First-principles data

Compound  Space group  Case  Method  Remark  Computed bandgap [eV]  experiment
YBiSe$_{3}$  R3m  -  HSE06 with spin-orbit coupling  -  0.71  -
Ga$_{3}$BSe$_{6}$  P31m  -  G0W0 with spin-orbit coupling  -  1.69  -
Bi$_{3}$InO$_{6}$  Ia$\bar{3}$  -  HSE06  -  3.39  -
PbCu$_{2}$S$_{3}$  Cc  -  HSE06  -  0.00  -
TlAgZn$_{14}$S$_{16}$  Cm  -  r2SCANh  -  1.63  -
Mg$_{15}$BeSn$_{15}$SiP$_{32}$  P$\bar{4}$  -  r2SCANh  -  2.31  -
W4Mo5Se20S10  C2  -  HSE06+D3  -  1.93  -
TaAsO$_{5}$  C2  -  DD-r2SCANH with spin-orbit coupling  -  6.40  -
EuMn$_{3}$InAl$_{7}$Te$_{16}$  P1  -  HSE06  -  2.17  -
Cu2Se3  C2  -  HSE06  -  0.48  -
In$_{12}$Ga$_{11}$Si$_{2}$P$_{23}$  P3m1  -  HSE06  -  0.52  -
silver sulfide bromide  Cm  non-spin-polarized  r2SCANh  -  1.57  Ag3SBr (cubic anti-perovskite, Pm-3m): band gap 0.97 eV (film, photothermal deflection spectroscopy)
Pb9TiO11  P4  -  DD-r2SCANH with spin-orbit coupling  -  2.75  -
Ti$_{4}$Nb$_{3}$Pt$_{5}$B$_{15}$  P3m1  -  r2SCAN  -  0.00  -
Mg$_{16}$Cd$_{7}$SnSe$_{8}$S$_{16}$  Pm  -  DD-RSH-CAM with spin-orbit coupling  -  2.60  -
BaLaAlTiO$_{6}$  Pmmm  -  HSE06  -  3.80  -
Ca$_{3}$Bi$_{2}$Al$_{2}$O$_{3}$  R32  -  r2SCAN  -  1.83  -
Er$_{3}$Zn$_{4}$Si$_{4}$  P$\bar{3}$m1  -  r2SCAN  4f levels left out  0.00  -
LiAcMo$_{6}$Se$_{6}$S$_{2}$  P1  -  HSE06  -  1.57  -
CaMg$_{2}$Te$_{3}$  P6$_{3}$/mmc  -  HSE06  -  2.22  -
niobium dioxide chloride  P4/n  -  r2SCAN  -  2.64  -
Cu$_{3}$Hg$_{2}$Al$_{3}$Te$_{8}$  P$\bar{4}$  -  HSE06  -  1.40  -
Y2PdZn16  R3m  -  r2SCAN  -  0.00  -
Pb$_{4}$HfTi$_{3}$O$_{12}$  R3m  -  HSE06  -  3.83  -